[HSE03] monoclinic CuInCl4 (P2/m): computed minimum direct band gap = 1.854 eV
[r²SCAN] tetragonal ZrSn3O6 (P4/mmm): computed minimum direct band gap = 2.147 eV
[HSE06] orthorhombic CdSiO3 (Pmn2_1), P = 2 GPa: computed bandgap energy = 3.61 eV; vs lab value: CdSiO3 (P21/c) at ambient pressure: band gap 5.1 eV (powder, 10 K, synchrotron UV-VUV luminescence excitation edge)
[AM05] monoclinic GaAlSb2 (Cm): density of electronic states g(E) within roughly 0.2 eV on either side of the Fermi level = 0.386 states/eV per atom
[PBE] monoclinic SnGeO4 (P2/c), under biaxial strain of -1% in the (001) plane (remark: doubtful): harmonic mean of the directional hole effective masses = 2.132 m_e
[PBEsol] Zn2SSe (P3m1), +2% biaxial strain in the (11-20) plane: computed bandgap energy = 1.15 eV
[vdW-DF-cx] monoclinic WReTe4 (P2_1/m), P = 6 GPa: density of electronic states g(E) within roughly 0.4 eV on either side of the Fermi level = 0.414 states/eV per atom
[r²SCAN] hexagonal SrTiO3 (P6_3/mmc): harmonic mean of the directional hole effective masses = 1.513 m_e
[r²SCAN] cubic Sr3Hg (Fm-3m) (remark: doubtful: it includes the strain energy of another functional's geometry): E_form = -0.06 eV per atom
[PBEsol] CdTiCl6, nanosheet (remark: without LO-TO splitting): highest Γ-point phonon frequency = 375 cm^-1
[PBEsol] InScN2 (P3m1): total (electronic + ionic) dielectric constant = 13.0
[PBE] HfZrO4 (C2/m), on the lattice of HfTiO4 (remark: doubtful): harmonic mean of the directional hole effective masses = 4.295 m_e
[SevenNet-l3i5 (machine-learned potential)] trigonal Tl2CO (P3m1): frequency of the lowest Γ-point optical mode (negative values denote imaginary frequencies) = 45.03 cm^-1
[PBE] monoclinic SnGeSTe (Cm), uniaxial [010] strain of -3%: computed bandgap energy = 0.30 eV
[PET-OMat-S (machine-learned potential)] wurtzite CdO (P6_3mc), under biaxial strain of +1% in the (11-20) plane (remark: without LO-TO splitting): highest Γ-point phonon frequency = 425 cm^-1; vs lab value: unstrained CdO (rocksalt, Fm-3m): highest zone-centre phonon 262 cm⁻¹ (infrared measurements)
[TPSS] PbSrHf2O6 (P4/mmm), at 3 GPa: average volume per atom = 13.8 Å³/atom
[HSEsol] GeC, nanosheet, uniaxially strained by +1.6% along a shortest lattice vector, transverse dimensions unchanged: ionization potential (IP) = 5.37 eV
[GFN1-xTB (tight binding)] rhombohedral NbSSe (R3m): average volume per atom = 16.4 Å³/atom
[PET-MAD-S 1.6+D3(BJ) (machine-learned potential)] Sb2SeTe2, nanosheet, biaxially strained in plane by +2%: E(ε) − E(0) = 5.775 meV per atom, average in-plane stress σ_2D (+ tensile, − compressive) = 1.451 N/m
[rigid-ion Morse (force field)] tetragonal LiScO2 (P4_12_12): average volume per atom = 13.5 Å³/atom
[LAK] FeTaO2S2 (P2/m) (remark: doubtful: it includes the strain energy of another functional's geometry): E_form = -1.56 eV per atom
[WC] Fe3Au (Pm-3m): frequency of the lowest Γ-point optical mode (negative values denote imaginary frequencies) = 148.6 cm^-1
[HSEsol] orthorhombic MgB2C2 (Pnnm): computed minimum direct band gap = 2.612 eV
[r²SCAN] In2GaB2P5 (R3m): density = 4.207 g cm⁻³, mean NN distance = 2.175 Å, lattice parameter a = 3.720 Å, cell parameter along the c axis = 47.01 Å, mean distance between the boron site and the 4 closest atoms = 2.162 Å
[PBEsol] Ti2PdCoSi4 (Pm), at 3 GPa: lattice parameter a = 4.688 Å, unit-cell edge length b = 3.688 Å, cell parameter along the c axis = 6.197 Å, density = 5.793 g cm⁻³, mean NN distance = 2.384 Å
[PBEsol] TaWS4, nanosheet: density of electronic states g(E) within roughly 0.2 eV on either side of the Fermi level = 0.411 states/eV per atom
[SevenNet-l3i5 (machine-learned potential)] NbTi3O8 (C2/m): E_form = -2.87 eV per atom
[GW (G0W0 from PBE)] LiH (Fm-3m): computed minimum direct band gap = 4.814 eV
[HSEsol] monoclinic ScGaO3 (Cm), same cell size and shape as InGaO3: computed bandgap energy = 4.16 eV
[SevenNet-0 (machine-learned potential)] hexagonal RbLi2CuS2 (P-6m2): frequency of the lowest Γ-point optical mode (negative values denote imaginary frequencies) = -218.8 cm^-1
[PBEsol] Cd4MnSe5 (R3m), at 4 GPa: magnetic moment = 0.50 μB/atom
[PBEsol] rhombohedral In2NAs (R3m): density of electronic states g(E) within roughly 0.2 eV on either side of the Fermi level = 0.152 states/eV per atom